DFT results

When Ga₂InN₃ in I4̄m2 is calculated with TASK, the calculated bandgap energy is 1.60 eV.
When Rb in Im-3m (at 2 GPa) is calculated with DFT-r2SCAN, the electronic DOS in a window of about ±0.2 eV centered on the Fermi energy is 0.825 states/eV per atom and the Fermi velocity averaged over the Fermi surface is 7.178 10⁵ m/s.
When Cs₂PdC₂ in P3̄m1 is calculated with PET-OMAD-S (machine-learned potential), the K_0 is 32 GPa.
We ran DFT-PBEsol on zinc-blende GaP in F-43m and found that its orientation-averaged phonon thermal conductivity at 300 K is 102.8 W m-1 K-1 and its lattice thermal conductivity (κ_xx + κ_yy + κ_zz)/3 at 300 K with one isotope per element is 115.1 W m-1 K-1. Experiment gives it a thermal conductivity of 0.77 W/(cm K) (cubic, 300 K).
When antifluorite dipotassium oxide is calculated with DFT-PBEsol, the Poisson's ratio ν_H in the Hill approximation is 0.302, the longitudinal sound speed in the polycrystalline material is 4.522 km s⁻¹, the speed of sound (shear waves, polycrystal) is 2.406 km s⁻¹ and the Debye temperature from elastic constants is 288.7 K.
We ran EAM (force field) on fcc copper ((001) biaxial strain, ε = -0.8%) and found that its E_strained − E_unstrained is 0.460 meV atom⁻¹ and its avg. in-plane stress (+ = tension) is -0.767 GPa.
We ran HSE03 on ScGaN₂ in R3̄m and found that its calculated smallest valence-to-conduction band gap at the same k-point is 4.005 eV.
We ran DFT-PBE on B1 yttrium arsenide ((001) biaxial strain, ε = -3%) and found that its electronic DOS in a window of about ±0.2 eV centered on the Fermi energy is 0.114 states/eV per atom, its E_strained − E_unstrained is 30.68 meV atom⁻¹ and its avg. in-plane stress (+ = tension) is -7.136 GPa.
When RuIr in P6̄m2 is calculated with PET-OMAD-S (machine-learned potential) (remark: without LO-TO splitting), the highest optical phonon frequency at Γ is 238 1/cm.
When Ca₆As₂PI₃ in C2/m is calculated with DFT-PBEsol, the reciprocal of the direction-averaged inverse hole effective mass is 0.580 m0, the polycrystalline shear modulus in the Voigt-Reuss-Hill approximation is 21.70 GPa, the VRH Young's modulus is 53.88 GPa, the max. Γ phonon freq. (computed cell) is 263.8 1/cm, the formation energy referenced to the R3̄m phases of Ca₂PI and Ca₂AsI is 0.470 meV atom⁻¹ and the Poisson's ratio ν_H in the Hill approximation is 0.242.
We ran WC on ZrWN in P3m1 and found that its electronic DOS in a window of about ±0.2 eV centered on the Fermi energy is 0.322 states/eV per atom and its Fermi velocity averaged over the Fermi surface is 6.232 10⁵ m/s.
When Pt₂In₃ in P3̄m1 is calculated with DFT-PBE, the electronic DOS in a window of about ±0.2 eV centered on the Fermi energy is 0.229 states/eV per atom.
We ran DFT-PBE on PtCu3 in Pm-3m (at 4.5 GPa) (remark: doubtful) and found that its electronic DOS in a window of about ±0.2 eV centered on the Fermi energy is 0.445 states/eV per atom and its Fermi velocity averaged over the Fermi surface is 5.319 10⁵ m/s.
When alpha-lithium magnesium nitride in F4̄3m is calculated with DFT-PBEsol, the crystal density is 2.455 g/cm^3, the ⟨d_NN⟩ is 2.150 Å, the length of lattice vector a is 4.965 Å and the mean distance d_avg of the 4 nearest atoms from the Mg site is 2.150 Å. In the lab, it shows a = 4.97 Å (filled zincblende). In the lab, LiMgN (antifluorite type) shows a density of 2.41 g/cm³.
When K2S in Fm-3m is calculated with DFT-PBE, the cell volume per atom is 34.8 Å³/atom. When it is measured, the volume is 33.65 Å³/atom (diffraction).
When Lu2VAsO8 in I-4m2 is calculated with DFT (LDA), the cell volume per atom is 12.2 Å³/atom.
We ran DFT-PBEsol on Mo₂TaC₂N in P3̄m1 (same cell size and shape as Hf₂TaC₂N) and found that its out-of-plane (c-axis) ρλ product is 14.20 10⁻¹⁶ Ω m².
We ran DFT-HSE06 on Cd₃HgS₄ in P4̄3m and found that its calculated bandgap energy is 1.73 eV.
We ran DFT-PBEsol on Cu₃AgBr₄ in Pm3̄m (remark: doubtful: the cell and its end members may not have kept one structure) and found that its formation energy referenced to the Fm3̄m phases of AgBr and CuBr is 38.41 meV atom⁻¹.
When Cu₃AgO₂ in R3̄m is calculated with PET-OMAD-S (machine-learned potential), the cell volume per atom is 13.7 Å³/atom.
When Na₂HgI₄ in P4̄2m is calculated with DFT-PBEsol, the m_e* is 0.41 m0.
We ran MACE-MPA-0 (machine-learned potential) on Hf₂CO in R3̄m and found that its polycrystalline shear modulus in the Voigt-Reuss-Hill approximation is 110.2 GPa, its VRH Young's modulus is 281.9 GPa, its C11 is 381.4 GPa, its C12 is 145.1 GPa, its C13 is 119.9 GPa and its C33 is 385.6 GPa.
We ran DFT-PBEsol on SrMg2As2 in P-3m1 (on the lattice of CaMg2As2) and found that its calculated bandgap energy is 1.04 eV.
We ran PET-MAD-S 1.6 (machine-learned potential) on zinc-blende beryllium selenide ((001) biaxial strain, ε = -1.5%) and found that its E_strained − E_unstrained is 3.393 meV atom⁻¹ and its avg. in-plane stress (+ = tension) is -2.183 GPa.
When zinc-blende ZnS is calculated with DFT-PBEsol, the cell volume per atom is 19.2 Å³/atom. In experiments on it, the volume is 19.09 Å³/atom (diffraction).
When YAg in Pm-3m is calculated with DFT-PBEsol, the electronic DOS in a window of about ±0.2 eV centered on the Fermi energy is 0.648 states/eV per atom, the Fermi velocity averaged over the Fermi surface is 5.466 10⁵ m/s, the polycrystalline shear modulus in the Voigt-Reuss-Hill approximation is 32.81 GPa, the VRH Young's modulus is 85.99 GPa, the C11 is 110.1 GPa and the C12 is 58.33 GPa. When it is measured, the C11 is 102.4 GPa (300 K, experiment quoted from Morris et al. 2004) and the C12 is 54 GPa (300 K, experiment quoted from Morris et al. 2004).
We ran DFT-PBEsol on LiInO₂ (lithium indium oxide) in I4₁/amd ((001) biaxial strain, ε = -1%) and found that its lowest q = 0 optical phonon frequency ν_opt (minus sign if imaginary) is 119.2 1/cm.
When CsCl-type YTl is calculated with PET-OMAD-S (machine-learned potential), the C11 is 55.06 GPa, the C12 is 58.41 GPa and the C44 is 38.15 GPa.
We ran mBJ on InAlP₂ in P3m1 and found that its m_e* is 0.42 m0.
We ran DFT-PBEsol on D022 titanium trialuminide in I4/mmm ([001] axis strained by +1.6%, remaining dimensions unchanged) and found that its electronic DOS in a window of about ±0.2 eV centered on the Fermi energy is 0.415 states/eV per atom, its Fermi velocity averaged over the Fermi surface is 4.806 10⁵ m/s, its direction-averaged Drude plasma frequency is 4.282 eV, its bare in-plane plasma frequency ω_p,ab is 4.431 eV, its free-carrier plasma energy in the c direction is 3.966 eV and its mean ρ_0 × λ over crystal directions is 14.55 10⁻¹⁶ Ω m².
We ran GW (G₀W₀@PBE) on InAl₂As₃ in P3m1 (same cell size and shape as GaAl₂As₃) and found that its calculated bandgap energy is 1.46 eV.
We ran DFT-PBEsol on rock-salt hafnium nitride (-0.8% [110] uniaxial strain) and found that its cell volume per atom is 11.4 Å³/atom. As measured, unstrained HfN (Fm-3m) has a volume of 11.53 Å³/atom (diffraction).